First-principles data

When Zr3In (space group P63/mmc) is calculated with hybrid DFT (HSE06), the elastic stiffness coefficient c33 is 203.8 GPa, the elastic stiffness coefficient c44 is 49.32 GPa, the ν_H is 0.291, the polycrystalline P-wave velocity is 4.831 km/s, the shear sound speed (polycrystalline) is 2.621 km/s and the Debye temperature from elastic constants is 308.8 K.
We ran HSE06+D3(BJ) on HfW2S6 (space group P-31m) and found that its atomic volume is 17.6 Å^3/atom.
We ran DFT (r2SCAN) on WRhAl (space group P3112, no. 151) and found that its density of states within about 0.2 eV of the Fermi energy is 0.533 states/eV per atom.
We ran DFT (r2SCAN) on Sr2AuGa3 (space group P-6m2, no. 187) and found that its ρ_ph(300 K) in the ab plane is 36.48 uOhm cm, its c-axis electron-phonon resistivity at 300 K is 46.19 uOhm cm, its e-ph coupling constant is 0.615 and its electron mean free path λ (300 K) is 3.924 nm.
When AuInPd2 (space group P4/mmm, no. 123) is calculated with rSCAN (remark: doubtful), the average v_F is 8.445 10⁵ m/s.
When TiAuAl (space group F-43m) (on the lattice of ZrAuAl) is calculated with PBE0, the calculated smallest direct gap is 2.023 eV.
When HgTe (space group P42/mnm) (+1% biaxial strain in the (001) plane) is calculated with r²SCAN+rVV10, the calculated bandgap energy is 0.00 eV. As measured, unstrained HgTe (phase not stated) has a band gap of 0.0 eV (zero-gap material).
When rock-salt hafnium carbide is calculated with DFT (LDA), the density of states within about 0.4 eV of the Fermi energy is 0.146 states/eV per atom.
We ran MACE-MPA-0 (machine-learned potential) on PbCd2Te3 (space group Imm2, no. 44) and found that its heat of formation is -0.39 eV per atom.
We ran DFT (LDA) on rock-salt titanium carbide (under uniaxial strain of +0.75% in the [001] direction) and found that its atomic volume is 9.7 Å^3/atom. As measured, unstrained TiC (Fm-3m) has a volume of 10.13 Å³/atom (diffraction).
When Sc2RuAgC (space group P4/mmm, no. 123) is calculated with DFT (r2SCAN), the density of states within about 0.2 eV of the Fermi energy is 0.582 states/eV per atom, the Drude plasma energy ħω_p averaged over directions is 3.816 eV, the basal-plane Drude plasma energy ħω_p is 3.342 eV, the c-axis Drude plasma frequency is 4.621 eV, the directionally averaged resistivity–mean free path product is 14.58 10⁻¹⁶ Ω m² and the ab-plane ρ × λ is 19.02 10⁻¹⁶ Ω m².
When antiperovskite Sc3InN (space group Pm-3m) is calculated with WC, the density of states within about 0.4 eV of the Fermi energy is 0.459 states/eV per atom.
When CaCd2Zn2Se5 (space group R3m, no. 160) is calculated with DFT (LDA), the heat of formation is -0.78 eV per atom.
When Sn2GeSe6 (space group R-3, no. 148) is calculated with CAM-B3LYP, the calculated bandgap energy is 3.27 eV.
We ran rVV10 on ZrS2Br2 (space group C2/m, no. 12) (+2% biaxial strain parallel to (001)) and found that its energy relative to the unstrained structure is 5.134 meV atom⁻¹ and its avg. in-plane stress (+ = tension) is 1.506 GPa.
When SrLa2Ag (space group P4mm, no. 99) is calculated with PET-OMat-S (machine-learned potential), the atomic volume is 35.3 Å^3/atom.
When Hf2V3Pt (space group R-3m, no. 166) (under uniaxial strain of -1.5% in the [0001] direction) is calculated with HSEsol+SOC, the calculated bandgap energy is 0.00 eV.
We ran optB88-vdW on LaTaAs (space group P4/nmm) (remark: doubtful) and found that its density of states within about 0.2 eV of the Fermi energy is 0.813 states/eV per atom.
We ran hybrid DFT (HSE06) on Ga2O3 (space group Pbcn) (+2% uniaxial strain along [001]) and found that its distance from O to its farthest first-shell neighbor is 2.100 angstrom and its average Poisson strain is -0.536 %.
When CoSnCl5F (space group P1, no. 1) (pressurized to 2 GPa) is calculated with DFT (PBEsol) (remark: without LO-TO splitting), the ω_max(Γ) is 397 1/cm.
We ran TPSSh on h-MgO (space group P63/mmc) and found that its atomic volume is 11.1 Å^3/atom. In the lab, MgO (Fm-3m) shows a volume of 9.34 Å³/atom (296 K, diffraction).
When LaPbSbO6 (space group P312, no. 149) (pressurized to 15 GPa) is calculated with hybrid DFT (HSE06), the calculated smallest direct gap is 4.232 eV.
When InGa3N4 (space group Pmm2, no. 25) is calculated with hybrid DFT (HSE06), the calculated bandgap energy is 2.05 eV. As measured, InGa3N4 (alloy, P63mc) has a band gap of 2.55 eV (film, 105 nm, 295 K, optical transmission).
We ran BLYP on lutetium pyrosilicate (Lu2Si2O7) (space group C2/m, no. 12) and found that its heat of formation is -3.36 eV per atom.
We ran DFT (r2SCAN) on CsRb3Cu2O4 (space group Amm2, no. 38) (remark: without LO-TO splitting) and found that its ω_max(Γ) is 776 1/cm.
We ran DFT (PBEsol) on FeSi (space group Pm-3m) (-1% biaxial strain in the (110) plane) (remark: without LO-TO splitting) and found that its ω_max(Γ) is 358 1/cm. Experiment gives unstrained FeSi (cubic, P213) a highest zone-centre phonon of 466 cm⁻¹ (single crystal, 20 K, infrared reflectivity with Kramers-Kronig analysis).
When CsCl-type iron monoaluminide is calculated with DFT (r2SCAN), the net spin moment is 0.38 Bohr magnetons per atom.
We ran PBEsol+DMFT on SrCu2O3 (space group Pmmn, no. 59) (under uniaxial strain of -1.5% in the [001] direction) and found that its largest screened d-shell local moment in the paramagnetic phase is 0.791 μ_B and its largest instantaneous d-shell moment m_inst is 0.919 μ_B.
We ran DFT (r2SCAN) on PtCu2Al (space group P4/mmm) and found that its ab-plane ρ × λ is 8.194 10⁻¹⁶ Ω m² and its ρλ along the c-axis is 9.549 10⁻¹⁶ Ω m².
When BaSbAsBi (space group Cm, no. 8) is calculated with DFT (r2SCAN), the crystallographic density D_x is 6.486 g/cm3, the average nearest-neighbor distance is 2.893 angstrom, the lattice parameter a is 13.00 angstrom, the b lattice parameter is 8.628 angstrom, the unit-cell parameter c is 5.364 angstrom and the β angle of the conventional unit cell is 112.4 deg.
We ran DFT (PBEsol) on ScBi2S4Br (space group C2/m, no. 12) (remark: doubtful: it relaxed to a cell whose proportions differ from the given one's by over 8%) and found that its lowest zone-centre optic mode frequency (negative when imaginary) is 43.54 1/cm.
We ran DFT (PBEsol) on Cs2Sn2Br3Cl2I (space group Amm2) and found that its heat of formation is -1.37 eV per atom.